Simulation summary

Experimentally, unstrained ScN (rock salt, Fm-3m) has a band gap of 1.2 eV (ARPES). Calculations on rock-salt scandium(III) nitride (biaxially strained by -3% in the (110) plane) with optB88-vdW yield a calculated bandgap energy of 0.00 eV.